- LaRuOsSi2 in #119: DFT (PBEsol) theoretical VBM–CBM gap 0.00 eV
- Nd2Ni4AlSi3 in #115: DFT (PBEsol) mass density 6.894 g/cm^3, avg. NN distance rNN 2.478 Å, cell parameter a 3.968 Å, length of lattice vector c 9.705 Å, mean bond length between the Nd site and its 16 nearest neighbours 3.086 Å
- Hf4RuAg3 in #123: PET-OMat-S (machine-learned potential) single-crystal elastic constant C44 52.09 GPa, Poisson's ratio (Hill) 0.369, longitudinal wave speed cL in a polycrystal 3.739 km/s, transverse acoustic velocity vT in polycrystalline form 1.703 km/s, θD^el 213.6 K
- Mn6ZnSn in #187: PBEsol+DMFT (remark: not the ground state) largest persistent d-electron local moment in the paramagnet 1.840 μB, largest unscreened (instantaneous) d-shell local moment 2.599 μB
- RuMnPt3Ni in #99, under 2 GPa pressure: PBEsol+DMFT theoretical VBM–CBM gap 0.00 eV
- Li2Ta2SeTe3 in P3m1: MN15-L conduction-band effective mass 0.44 m0
- TaMoO5 in #51: HSE06 hybrid DFT theoretical VBM–CBM gap 0.00 eV
- ZnCs2CdF6 in #123, under 3 GPa pressure: DFT (PBEsol) volume per atom 15.7 Å3/atom
- In3Ga2NSb4 in #44: r2SCAN meta-GGA average DOS within approximately ±0.2 eV of the Fermi level 0.135 states/eV per atom
- La4Ga3Sn in Pmm2: r2SCAN meta-GGA formation energy -0.76 eV per atom
- Pb3Ge12Si in #160: vdW-DF2 theoretical VBM–CBM gap 0.00 eV
- Au3AgBi2In2 in Cm: MS0 (remark: doubtful: it includes the strain energy of another functional's geometry) total energy with respect to the Pmmm-ordered phase -90.16 meV/atom
- PdSn3Bi3 in #107: HSE06 hybrid DFT average DOS within approximately ±0.2 eV of the Fermi level 0.574 states/eV per atom
- AgF2H in #166: HSE06 hybrid DFT theoretical VBM–CBM gap 3.50 eV
- low cristobalite (silica), [001]–[110] shear strain: +3%: DD-RSH-CAM theoretical Eg^dir 10.80 eV; vs expt.: unstrained SiO2 (P42/mnm): optical gap 8.75 eV (single crystal, 290 K, optical absorption threshold)
- Cu3In2 in Cmce: r2SCAN meta-GGA volume per atom 16.2 Å3/atom
- SnMg3O4 in #166: SevenNet-0 (machine-learned potential) formation energy -2.17 eV per atom
- AuMnS2 in P2/c: r2SCAN meta-GGA (remark: doubtful: it relaxed to a cell whose proportions differ from the given one's by over 8%) volume per atom 19.4 Å3/atom
- AlB3P3As in #8: r2SCAN meta-GGA (remark: doubtful) conduction-band effective mass 0.35 m0
- BaCaHf2O6 in #225, in the BaSrHf2O6 lattice: DFT-LDA (remark: doubtful) hole eff. mass (directional harmonic avg.) 1.209 m0
- RaO (radium oxide) in #216: DFT (PBEsol) Hill-averaged shear modulus GH 8.73 GPa, polycrystalline Young's modulus (Hill) 24.72 GPa, total energy with respect to the NaCl-type structure 53.38 meV/atom, Poisson's ratio (Hill) 0.416, longitudinal wave speed cL in a polycrystal 2.888 km/s
- Cu2In2S3Te in C2, at 1 GPa: r2SCAN meta-GGA volume per atom 22.9 Å3/atom
- AuIn2 in Fm-3m: DFT (PBEsol) volume per atom 23.4 Å3/atom; vs expt.: volume 22.91 Å³/atom (diffraction)
- Ga2AlB2N5 in R3m, at 9 GPa: DFT (PBEsol) volume per atom 8.7 Å3/atom